{"formula": "rhombohedral PbCdSeTe", "sg": "R3m", "case": "As_Te, 1-in-7 replacement", "xc": "revTPSS", "calculated widest band gap in the vicinity of the Fermi level [eV]": 1.295, "calculated gap between the highest occupied and lowest unoccupied levels [eV]": 0.000}
{"formula": "V2AgO6", "sg": "P-1", "xc": "PBEsol", "calculated widest band gap in the vicinity of the Fermi level [eV]": 1.226, "calculated gap between the highest occupied and lowest unoccupied levels [eV]": 0.135}
{"formula": "orthorhombic CuBiO2", "sg": "Immm", "case": "S_O, 1-in-16 replacement", "xc": "MN15", "calculated widest band gap in the vicinity of the Fermi level [eV]": 3.421, "calculated gap between the highest occupied and lowest unoccupied levels [eV]": 3.421}
{"formula": "HCoOCl", "sg": "P63mc", "xc": "M05-2X", "calculated widest band gap in the vicinity of the Fermi level [eV]": 7.963, "calculated gap between the highest occupied and lowest unoccupied levels [eV]": 7.963, "maximum local spin moment [Bohr magnetons]": 2.792}
{"formula": "trigonal BaGeOsO6", "sg": "P312", "case": "neutral Ba_i, supercell of 27 atoms", "xc": "r²SCAN+D3(BJ)", "calculated widest band gap in the vicinity of the Fermi level [eV]": 0.842, "calculated gap between the highest occupied and lowest unoccupied levels [eV]": 0.000}
{"formula": "orthorhombic Si13C", "sg": "Imm2", "case": "neutral C_Si (site 3 of 7), supercell of 28 atoms", "xc": "HSE06", "calculated widest band gap in the vicinity of the Fermi level [eV]": 0.585, "calculated gap between the highest occupied and lowest unoccupied levels [eV]": 0.585}
{"formula": "BeAl2SiN4", "sg": "I-42m", "xc": "optB88-vdW", "calculated widest band gap in the vicinity of the Fermi level [eV]": 3.608, "calculated gap between the highest occupied and lowest unoccupied levels [eV]": 3.608}
{"formula": "tetragonal MnSe", "sg": "I-4m2", "case": "Cu_Mn, 1-in-16 replacement", "xc": "DSH", "remark": "doubtful", "calculated widest band gap in the vicinity of the Fermi level [eV]": 2.994, "experiment": "undoped MnSe (NaCl type, Fm-3m): band gap 2.5 eV"}
{"formula": "trigonal HgZn2S2Se", "sg": "P3m1", "xc": "SCAN", "calculated widest band gap in the vicinity of the Fermi level [eV]": 0.882, "calculated gap between the highest occupied and lowest unoccupied levels [eV]": 0.882}
{"formula": "zircon-type ZrSiO4", "case": "C_Si, 12.5% C substitution", "xc": "r²SCAN", "calculated widest band gap in the vicinity of the Fermi level [eV]": 4.899, "calculated gap between the highest occupied and lowest unoccupied levels [eV]": 4.899, "experiment": "undoped ZrSiO4 (body-centred tetragonal, I41/amd): band gap 6.5 eV (approximate experimental value)"}
{"formula": "hexagonal KZnP", "sg": "P-6m2", "xc": "HSE06", "calculated widest band gap in the vicinity of the Fermi level [eV]": 1.510, "calculated gap between the highest occupied and lowest unoccupied levels [eV]": 1.510}
{"formula": "Pb2SSe", "sg": "Pmmm", "case": "Br substituting for S (site 1 of 2), 1 in 6", "xc": "PBEsol", "remark": "doubtful: the cells may differ in a second way, such as a distortion that only some of them made, so their differences needn't come from the stated change", "calculated widest band gap in the vicinity of the Fermi level [eV]": 0.229, "experiment": "undoped PbS0.5Se0.5 (alloy, Fm-3m): band gap 0.33 eV (300 K)"}
{"formula": "Ag2GaAlO4", "sg": "I-4", "case": "neutral H interstitial, 32-atom cell", "xc": "optB88-vdW", "calculated widest band gap in the vicinity of the Fermi level [eV]": 0.359, "calculated gap between the highest occupied and lowest unoccupied levels [eV]": 0.000}
{"formula": "ilmenite LiNbO3", "xc": "r²SCAN+rVV10", "calculated widest band gap in the vicinity of the Fermi level [eV]": 4.409, "calculated gap between the highest occupied and lowest unoccupied levels [eV]": 4.409, "experiment": "LiNbO3 (trigonal, R3c): band gap 4.2 eV (single crystal)"}
{"formula": "monoclinic Ga6P4AsSb", "sg": "Pm", "case": "Si_As, 1-in-4 replacement", "xc": "HSE06", "calculated widest band gap in the vicinity of the Fermi level [eV]": 0.954, "calculated gap between the highest occupied and lowest unoccupied levels [eV]": 0.000}
{"formula": "chalcopyrite AgGaSe2", "case": "Al_Ga, 1-in-8 replacement", "xc": "PBEsol", "calculated widest band gap in the vicinity of the Fermi level [eV]": 0.327, "calculated gap between the highest occupied and lowest unoccupied levels [eV]": 0.327, "experiment": "undoped AgGaSe2 (I-42d): band gap 1.83 eV"}
{"formula": "monoclinic Rb2BaO2", "sg": "C2/m", "xc": "HISS", "calculated widest band gap in the vicinity of the Fermi level [eV]": 1.178, "calculated gap between the highest occupied and lowest unoccupied levels [eV]": 1.178}
{"formula": "monoclinic ordered In0.5Ga0.5Se0.75Te0.25", "sg": "Pm", "case": "neutral V_Se (site 2 of 6), supercell of 32 atoms", "xc": "LC-ωPBE+SOC", "calculated widest band gap in the vicinity of the Fermi level [eV]": 4.441, "calculated gap between the highest occupied and lowest unoccupied levels [eV]": 4.441}
{"formula": "triclinic NaYP2S6", "sg": "P-1", "case": "neutral V_S (site 2 of 6), supercell of 40 atoms", "xc": "r²SCAN50", "calculated widest band gap in the vicinity of the Fermi level [eV]": 5.919, "calculated gap between the highest occupied and lowest unoccupied levels [eV]": 5.919}
{"formula": "tetragonal Cu2ZnSnS4", "sg": "I-4", "xc": "HISS", "calculated widest band gap in the vicinity of the Fermi level [eV]": 2.098, "calculated gap between the highest occupied and lowest unoccupied levels [eV]": 2.098}
{"formula": "Al6C3N2", "sg": "R-3m", "case": "H substituting for N, 1 in 8", "xc": "TASK", "calculated widest band gap in the vicinity of the Fermi level [eV]": 0.941, "calculated gap between the highest occupied and lowest unoccupied levels [eV]": 0.941}
{"formula": "orthorhombic Na2NiCrF7", "sg": "Imma", "case": "neutral V_F (next to 1 Cr and 1 Ni), supercell of 44 atoms", "xc": "HSE06", "remark": "not the ground state", "calculated widest band gap in the vicinity of the Fermi level [eV]": 2.423, "calculated gap between the highest occupied and lowest unoccupied levels [eV]": 2.423, "cell spin magnetic moment [Bohr magnetons]": 19, "maximum local spin moment [Bohr magnetons]": 2.837}
{"formula": "orthorhombic ordered ZrBr2.5Cl0.5", "sg": "Amm2", "xc": "r²SCAN-L", "calculated widest band gap in the vicinity of the Fermi level [eV]": 1.389, "calculated gap between the highest occupied and lowest unoccupied levels [eV]": 0.322}
{"formula": "trigonal Hf3Sn2S3Se7", "sg": "P3m1", "case": "Sb_S (site 2 of 3), 1-in-9 replacement", "xc": "HSE06+D3(BJ)", "remark": "doubtful", "calculated widest band gap in the vicinity of the Fermi level [eV]": 0.463}